Simulation summary

crystal & symmetry & system & theory & remark & atomic volume [Å³/atom] & experimental value \\
\hline
potassium tungstate & C2/m, No. 12 & biaxial ε$_∥$ = +0.8%, (001) plane & PET-OMAD-S (machine-learned potential) & - & 18.4 & unstrained K2WO4 (C2/m): volume = 18.36 Å³/atom (diffraction) \\
Cl1 Ga1 Mn1 Se2 & P2/m, No. 10 & - & DFT (LDA) & not the ground state & 21.1 & - \\
CdSnAs2 & Aem2 & - & DFT-PBEsol & - & 28.2 & - \\
ferberite (iron tungstate) & P2/c, No. 13 & -0.8% uniaxial deformation along [001] & PET-OMat-S (machine-learned potential) & - & 11.8 & unstrained FeWO4 (P2/c): volume = 11.25 Å³/atom (diffraction) \\
C2 Nb1 V1 & Imma, No. 74 & - & DFT-PBE & - & 10.2 & - \\
Nb1 Se4 W1 & P$\bar{6}$m2, No. 187 & - & GFN1-xTB (tight binding) & - & 18.3 & - \\
lithium formate monohydrate (LiCH$_3$O$_3$) & - & - & PBE+D3(BJ) & - & 9.6 & - \\
Ca1 Cr3 O7 & Pmmn, No. 59 & - & PBE+U & - & 13.1 & - \\
GeSi3 & P3m1 & - & rSCAN & - & 20.7 & - \\
SnSSe & P3m1 & +2.4% biaxial strain in the (0001) plane & rev-vdW-DF2 & - & 25.1 & - \\
B8 Cr1 Mn1 & C2/m, No. 12 & - & PET-OMat-S (machine-learned potential) & - & 7.3 & - \\
ordered InP$_{0.5}$As$_{0.5}$ & P$\bar{4}$m2, No. 115 & biaxial ε$_∥$ = +2%, (110) plane & DFT-PBE & - & 28.5 & - \\
ordered Sn$_{0.125}$Ge$_{0.25}$Si$_{0.625}$ & P3m1, No. 156 & under 6 GPa & DFT (r2SCAN) & - & 20.9 & - \\
Ag1 Al3 Cu2 & P2/m, No. 10 & - & EAM (force field) & doubtful: it relaxed to a cell whose proportions differ from the given one's by over 8% & 15.3 & - \\
ordered Sn$_{0.5}$Ge$_{0.25}$Si$_{0.25}$O$_2$ & Pmmm, No. 47 & biaxial ε$_∥$ = +2%, (100) plane & DFT-PBE & - & 11.1 & - \\
ordered Mo$_{0.25}$W$_{0.75}$ & Fm$\bar{3}$m, No. 225 & - & SevenNet-0 (machine-learned potential) & - & 16.2 & - \\
Cd1 Cu1 O4 Sn2 & P4mm, No. 99 & under 1 GPa & rev-vdW-DF2 & - & 15.8 & - \\
ordered In$_{0.5}$Ga$_{0.5}$N & R3m, No. 160 & biaxial ε$_∥$ = +1.5%, (0001) plane & GFN1-xTB (tight binding) & - & 15.2 & - \\
TlGaBi2 & P4/mmm & - & SCAN & - & 28.8 & - \\
SnSiGe2 & I-42d & - & SCAN & - & 24.6 & - \\
Co3 Fe1 Mn1 Ni3 & P4mm, No. 99 & +1% uniaxial deformation along [110] & PET-OMat-S (machine-learned potential) & - & 11.1 & - \\
terbium nitride & Fm$\bar{3}$m, No. 225 & -1.6% uniaxial deformation along [111] & PET-OMat-S (machine-learned potential) & - & 15.0 & unstrained TbN (Fm-3m): volume = 15.01 Å³/atom (diffraction) \\
Mo1 N2 Ti1 & P4/mmm, No. 123 & - & PET-OMAD-S (machine-learned potential) & - & 9.6 & - \\
ZnCdTe2 & P-4m2 & at 3 GPa & DFT (LDA) & - & 28.0 & - \\